Computed values

Formula & Symmetry & Theory & Average volume per atom [Å^3/atom] & measured \\
\hline
Bi1 S3 Sb3 Te3 & Cm, no. 8 & SevenNet-0+D3(BJ) (machine-learned potential) & 27.9 & - \\
Ag3 Al1 & Pmmn, no. 59 & PET-OMat-S (machine-learned potential) & 17.1 & - \\
ordered ZnS$_{0.5}$Te$_{0.5}$ & P-4m2, no. 115 & PBE+D4 & 23.8 & - \\
Ag1 As1 Cd1 S3 & Cc, no. 9 & optB88-vdW & 22.6 & - \\
ordered Hf$_{0.5}$Ti$_{0.5}$C & P4/mmm, no. 123 & MACE-MPA-0 (machine-learned potential) & 11.6 & - \\
SrCl2 & Pnnm & r2SCAN meta-GGA & 33.5 & SrCl2 (Fm-3m): volume = 28.30 Å³/atom (diffraction) \\
F6 K2 Ni1 & Fm-3m, no. 225 & DFT (PBE) & 15.8 & - \\
Al1 Cd1 In2 Ni4 Zr2 & Amm2, no. 38 & DFT-LDA & 15.7 & - \\
As1 In3 P2 & P3m1, no. 156 & DFT (PBE) & 27.5 & - \\
FeTi & Pm-3m & r2SCAN meta-GGA & 12.7 & volume = 13.18 Å³/atom (diffraction) \\
CoAl & R-3m & CHGNet 0.3.0 (machine-learned potential) & 13.1 & - \\
ZrHfO4 & Pc & r2SCAN meta-GGA & 11.6 & - \\